tetragonal CuIn₃ (I4/mmm)
functional: optB88-vdW
remark: doubtful: it includes the strain energy of another functional's geometry
formation energy: 0.21 eV per atom

orthorhombic ScCdInO₄ (Imma), +3% [100] uniaxial strain
functional: DFT (PBE)
remark: doubtful
hole mass (harmonic mean over directions): 2.038 m_e

hexagonal Ta₂NbN₃ (P-6), +2% (10-10) biaxial strain
functional: PET-MAD-S 1.6 (machine-learned potential)
energy relative to the unstrained cell: 13.85 meV/atom
mean in-plane stress, positive in tension: 9.686 GPa

TaW2Mo (Pmmm)
functional: DFT (PBE)
calculated band gap: 0.00 eV

orthorhombic Ge₃C₂ (Imm2)
functional: SevenNet-0 (machine-learned potential)
remark: doubtful: it includes the strain energy of another functional's geometry
formation energy: 0.65 eV per atom

trigonal ordered Hf₀.₅Zr₀.₅N (P3m1)
functional: DFT (PBEsol)
density: 10.67 g/cm³
mean distance to the nearest neighbour: 2.245 Å
lattice constant a: 3.199 Å
lattice constant c: 15.69 Å

monoclinic Pt₂Ni₂GeSi₃ (Pm)
functional: revPBE
density of states within about 0.2 eV of the Fermi level: 0.341 states/eV per atom

cubic calcium dihydride (CaH₂) (Fm-3m), at 3 gigapascals
functional: DFT (PBEsol)
volume: 12.2 Å³ per atom
expt.: CaH2 (Pnma) at ambient pressure: volume 12.25 Å³/atom (150 K, diffraction)

cubic ordered In₀.₇₅Al₀.₂₅P (P-43m), -1.2% (001) biaxial strain
functional: DFT (r2SCAN)
remark: without LO-TO splitting
highest zone-center phonon frequency: 404 cm⁻¹

monoclinic ordered Mg₀.₂₅Zn₀.₇₅O (Pm)
functional: GW (G0W0@PBE)
calculated band gap: 2.42 eV
expt.: Mg0.25Zn0.75O (alloy, wurtzite, P63mc): band gap 3.8 eV (film, 300 K, optical absorption)

orthorhombic ScCa₂TaO₆ (Pmm2)
functional: MACE-MPA-0 (machine-learned potential)
formation energy: -3.23 eV per atom

CuAu-ordered GaAs₀.₅P₀.₅, -1.5% (001) biaxial strain
functional: PET-OMat-S+D3(BJ) (machine-learned potential)
energy relative to the unstrained cell: 3.708 meV/atom
mean in-plane stress, positive in tension: -1.873 GPa

tetragonal lutetium orthoaluminate (LuAlO₃) (I4/mcm)
functional: DFT (PBE)
density: 8.329 g/cm³
mean distance to the nearest neighbour: 1.955 Å
lattice constant a: 5.200 Å
lattice constant c: 7.371 Å
mean distance from the Lu site to its 8 nearest neighbours: 2.440 Å
expt.: LuAlO3 (perovskite, Pnma): density 8.34 g/cm³ (single crystal)

Na3AsS4 (I-43m)
functional: DFT (PBE)
volume: 22.7 Å³ per atom

thortveitite-type In2Ge2O7 (C2/m), +3.6% shear strain between [100] and [010]
functional: MACE-MPA-0 (machine-learned potential)
energy relative to the unstrained cell: 2.498 meV/atom
shear stress: 1.636 GPa

hexagonal zinc monosulfide (ZnS) (P6₃/mmc)
functional: DFT-LDA
volume: 15.8 Å³ per atom
expt.: ZnS (10-layer polytype, P63mc): volume 19.76 Å³/atom (diffraction)

monoclinic hafnium(IV) silicate (HfSiO₄) (C2/m)
functional: DFT (PBE)
volume: 11.5 Å³ per atom
expt.: HfSiO4 (I41/amd): volume 10.73 Å³/atom (diffraction)

trigonal Cu₂SbBr (P3m1)
functional: PBE+D3(BJ)
lattice constant a: 4.007 Å
lattice constant c: 20.13 Å
density: 5.851 g/cm³
mean distance to the nearest neighbour: 2.458 Å
shortest distance from Cu to its first shell of neighbours: 2.380 Å
longest distance from Cu to its first shell of neighbours: 2.976 Å

antiperovskite Cr3GaN (Pm-3m), +3% uniaxial strain along [111]
functional: DFT (PBE)
density of states within about 0.2 eV of the Fermi level: 1.070 states/eV per atom
energy relative to the unstrained cell: 6.548 meV/atom
uniaxial stress, positive in tension: 6.481 GPa

monoclinic Ge₈S₂Se₅Te (Pm), -2% [100] uniaxial strain
functional: DFT-LDA
mean electron effective mass: 0.28 electron masses

rhombohedral TaSiC₂ (R3m)
functional: DFT (PBE)
formation energy: 0.06 eV per atom

H2TaNbO6 (R3)
functional: DFT (PBE)
mean electron effective mass: 0.72 electron masses

cubic NiAu₄ (Im-3m)
functional: DFT (r2SCAN)
density of states within about 0.2 eV of the Fermi level: 0.611 states/eV per atom

tetragonal ordered Sn₀.₅Ge₀.₂₅Si₀.₂₅ (P-4m2), +0.5% [110] uniaxial strain
functional: DFT (r2SCAN)
lattice constant a: 4.304 Å
lattice constant c: 6.043 Å
density: 5.015 g/cm³
mean distance to the nearest neighbour: 2.622 Å
shortest distance from Si to its first shell of neighbours: 2.615 Å
longest distance from Si to its first shell of neighbours: 2.615 Å

orthorhombic Ta₂Nb₃C₂N₃ (Amm2), +1% (001) biaxial strain
functional: DFT (r2SCAN)
volume: 11.3 Å³ per atom

trigonal strontium zincate (SrZnO₂) (P3m1), at 0.5 gigapascals
functional: revPBE
calculated band gap: 1.41 eV
expt.: SrZnO2 (Pnma): band gap 3.95 eV (nanostructure, optical absorption edge)

Mg5CdO6 (Cm)
functional: DFT-LDA
hole mass (harmonic mean over directions): 2.721 m_e

hexagonal aluminium nitride (AlN) (P6₃/mmc), +0.75% [11-20] uniaxial strain
functional: PBEsol+D3
lowest optical phonon at the zone centre (negative if imaginary): 194.6 cm⁻¹

orthorhombic TaOS (Pmn2₁), at 3 gigapascals
functional: LAK
density of states within about 0.2 eV of the Fermi level: 0.452 states/eV per atom

YSc2InN4 (I-4m2)
functional: LAK
calculated smallest direct gap: 1.401 eV

Ge5Si11 (Pm), +1% biaxial strain in the (001) plane
functional: Tersoff (force field)
volume: 21.1 Å³ per atom

tetragonal TiHfCN (P4/mmm), -1.6% (100) biaxial strain
functional: DFT (PBEsol)
volume: 10.6 Å³ per atom